Formula & Symmetry & Case & measured & Method & Result \\
\hline
monoclinic FeCo$_{5}$ intermetallic & Cm & - & - & WC & density of states within about 0.4 eV of the Fermi energy 1.022 states/eV per atom; spin polarization around the Fermi energy -47.03 %; maximum local spin moment 2.457 μB \\
trigonal MgCdZn$_{4}$O$_{6}$ (magnesium cadmium zinc oxide) & P3 & - & - & PBEsol & effective mass of electrons 0.16 m0 \\
tetragonal ordered Si$_{0.5}$Ge$_{0.5}$O$_{2}$(110) slab & I4$_{1}$md & film 8.6 angstroms in thickness & - & rigid-ion Morse (force field) & surface energy per unit area 1.87 J/m² \\
WSe$_{2}$ (tungsten selenide) & - & W-site vanadium in a sheet, substitution level 1/12 & - & LDA & cell length a 3.251 Å; height difference Δz between the highest and lowest atoms 3.349 Å; mean dopant–neighbour distance over the 6 closest atoms 2.456 Å; areal strain based on area per atom -0.173 % \\
orthorhombic ordered Ta$_{0.5}$Nb$_{0.5}$N & Pmm2 & - & - & WC & density of states within about 0.4 eV of the Fermi energy 0.093 states/eV per atom \\
In$_{3}$AlGa$_{2}$S$_{3}$Se$_{3}$ & - & point defect Te$_{\mathrm{Se}}$ in a sheet, substitution level 1/9 & - & HSE06@PBE & valence band maximum below the vacuum level 5.94 eV \\
wurtzite InN & P6$_{3}$mc & - & volume = 15.39 Å³/atom (diffraction) & GFN1-xTB (tight binding) & atomic volume 17.4 A^3/atom \\
hexagonal ZnTe (zinc telluride) & P6$_{2}$22 & point defect Bi$_{\mathrm{Te}}$, with 16.7% bismuth & - & PBEsol & cell length a 4.236 Å; unit-cell parameter c 9.758 Å; mean dopant–neighbour distance over the 4 closest atoms 2.750 Å; relative change in volume per atom 1.029 % \\